Simulation summary

We ran PBEsol on TiZr2HfO8 (I-42m, #121) and found that its formation energy per atom is -3.47 eV atom⁻¹.

We ran PET-OMat-S (machine-learned potential) on Al4Ga4P3N5 (I-42m, #121) and found that its formation energy per atom is -0.61 eV atom⁻¹.

Measurements on Ga4SnSe7 (Pc) find a band gap of 2.55 eV. When Ga4SnSe7 (Pc, #7) is calculated with HSE06@PBE, the computed largest E_g near the Fermi energy is 2.486 eV and the computed energy separation between the highest filled and lowest empty states is 2.486 eV.

We ran PBEsol on the (001) surface plane of CsBSe3 (P21/c, #14) (11.8 Å thick) and found that its mean nearest-neighbour distance is 2.339 angstrom, its slab thickness between the outermost nuclei is 12.57 angstrom and its shortest interatomic distance d_min is 1.879 angstrom.